rutile osmium dioxide, +1.8% [110]/[001] shear strain
functional: DFT (PBEsol)
resistivity ρ at 300 K: 30.2 μΩ·cm
observed: unstrained OsO2 (P42/mnm): resistivity 30.7 μΩ cm (295 K)

GaCa2Sr [P4/mmm, #123]
functional: HSE06 hybrid DFT
remark: without LO-TO splitting
ω_max(Γ): 168 cm⁻¹